Simulation summary

compound  symmetry  system  functional  volume per atom [Å3/atom]  experimental value
manganese molybdenum nitride (MnMoN$_2$)  Pbcm  -  r2SCAN  10.0  -
CrB$_2$O$_6$  I$\bar{4}$2m  -  r2SCAN  14.6  -
ScZn2Si2  I4/mmm  no spin  r2SCAN  16.2  -
ReF6  C2/c  -  r2SCAN+rVV10  13.3  -
vacancy-ordered double perovskite cesium hexabromoplatinate  -  -  rev-vdW-DF2  33.3  -
nickel manganite  Fdd2  -  r2SCAN+U+rVV10  10.6  NiMn2O4 (Fd-3m): volume = 10.77 Å³/atom (diffraction)
platinum tin bromide (PtSnBr$_8$)  P2  -  vdW-DF-cx  29.5  -
potassium cobalt hydride (K$_3$Co$_2$H$_9$)  R3m  spin-restricted  r2SCAN  12.7  -